| Formula | Symmetry | Theory | Formation energy [eV per atom] | experimental value |
|---|---|---|---|---|
| CaTi2O4 | Cmcm | r2SCAN+U | -3.28 | - |
| KLaTe2 | R-3m | r2SCAN+rVV10 | -1.75 | - |
| GaAl4B6 | R-3m | LDA | -0.04 | - |
| Sn2Te5 | R-3m | vdW-DF-cx | -0.13 | - |
| bismuth bromide (BiBr3) | R-3c | r²SCAN | -0.80 | BiBr3 (P21/c): formation enthalpy = -276 kJ/mol (at 298 K) |
| RbK2CoV2O8 | C2/m | r2SCAN+rVV10 | -2.30 | - |
| W2Si3As3S4 | P-3 | r2SCAN+D4 | -0.51 | - |
| Na4Ag3Al10Si4 | P4/nmm | r²SCAN | -0.07 | - |
| NaInSb2 | Pca2_1 | r2SCAN+rVV10 | -0.30 | - |
| ZnAlAsSe | R3m | r²SCAN | -0.74 | - |
| BiAsO4 | C2/c | r2SCAN+rVV10 | -1.37 | BiAsO4 (phase not stated): formation enthalpy = -795.21 kJ/mol (298.15 K) |
| TaNbNi8 | P4/m | r²SCAN | -0.20 | - |
| Li4ON2 | Imm2 | GGA-PBEsol | -0.88 | - |
| HgZn2Al3 | P-3m1 | r²SCAN | 0.10 | - |
| V2MoO8 | Cmm2 | r2SCAN+rVV10 | -2.31 | - |
| LiNiSbO4 | Pmc2_1 | r2SCAN+U | -1.70 | - |